Calculated properties

According to r2SCAN50, Ga2Al2AsSb3 in Pmm2 (Pm order) has a computed band gap of 2.98 eV.
At the HSE12 level, WC-type NbN shows a computed band gap of 0.00 eV. Measurements on NbN (Fm-3m) find a band gap of 0 eV (a metal, no gap).
At the HSE06 level, YLuH₂O₂S₂ in Pm shows a computed band gap of 3.73 eV.
According to r2SCAN+D3(BJ), ZrV₂SnSe₈ in P3̄m1 (ferromagnetic) has a computed band gap of 0.00 eV.
At the TASK level, spinel-type Li₂MoO₄ shows a computed band gap of 4.71 eV.
According to PBEsol0, S in C2/c (at a pressure of 8 GPa) has a computed band gap of 3.22 eV. Measurements on S (Fddd) at ambient pressure find a band gap of 2.5 eV.
At the HSE06 level, Ca2Cu2Cr2TeS5 in Pm shows a computed band gap of 1.25 eV.
According to HSE06+D3(BJ), C₂N₂S in Pbca (+2% biaxial strain parallel to (100)) has a computed band gap of 5.01 eV.
According to HSE06, orthorhombic ZnGeN₂ has a computed band gap of 3.26 eV. In experiments on ZnGeN2 (Pna21), the band gap is 3.2 eV (powder, diffuse reflectance at room temperature).
At the HSE06 level, Li₂YbErF₈ in I4̄ (remark: 4f levels left out) shows a computed band gap of 7.97 eV.
At the HSE06 level, Ti₃MoCo₂Si₃ in Amm2 (-1% biaxial strain parallel to (001)) shows a computed band gap of 0.00 eV.
According to GGA-PBEsol, MgHg₄SeTe₄ in R3m has a computed band gap of 0.00 eV.
According to DD-r2SCANH, CIP in Pmmn has a computed band gap of 4.79 eV.
According to B1WC, SrBiFeSnO₆ in R3 (in the unit cell of SrBiFeTiO₆) has a computed band gap of 2.61 eV.
At the LAK level, L12 Fe₃Pt (+1% biaxial (111) strain at constant perpendicular cell length) shows a computed band gap of 0.00 eV.
According to PBEsol+SOC, Sc₅CoGa₄ in P4/mmm (-3% biaxial (001) strain at constant perpendicular cell length) has a computed band gap of 0.00 eV.
According to HSE06, Sc₆WO₁₂ in R3̄ has a computed band gap of 4.60 eV.
According to PBEsol+DMFT, Mo₂O₃ in R3̄c (uniaxial strain ∥ [112̄0]: +1%) has a computed band gap of 0.00 eV.
According to SCAN, CaCu2Al in P63/mmc has a computed band gap of 0.00 eV.
According to GGA-PBEsol, Ru₃Ni in Imm2 has a computed band gap of 0.00 eV.
According to HSE06, Zr₂MnS₄ in Fd3̄m (ferromagnetic (001) sheets with alternating magnetization) has a computed band gap of 0.00 eV.
According to DD-RSH-CAM, C₂H₈FN₄O₄P in Cc (uniaxial strain ∥ [001]: -1%) has a computed band gap of 9.63 eV.
According to rev-vdW-DF2, SiSe₂ in Ibam (at a pressure of 2 GPa) (remark: doubtful: it relaxed to a cell whose proportions differ from the given one's by over 8%) has a computed band gap of 1.14 eV. In the lab, SiSe2 (phase not stated) at ambient pressure shows a band gap of 2.4 eV.
At the HSE06 level, BaIn in I4/mmm shows a computed band gap of 0.00 eV.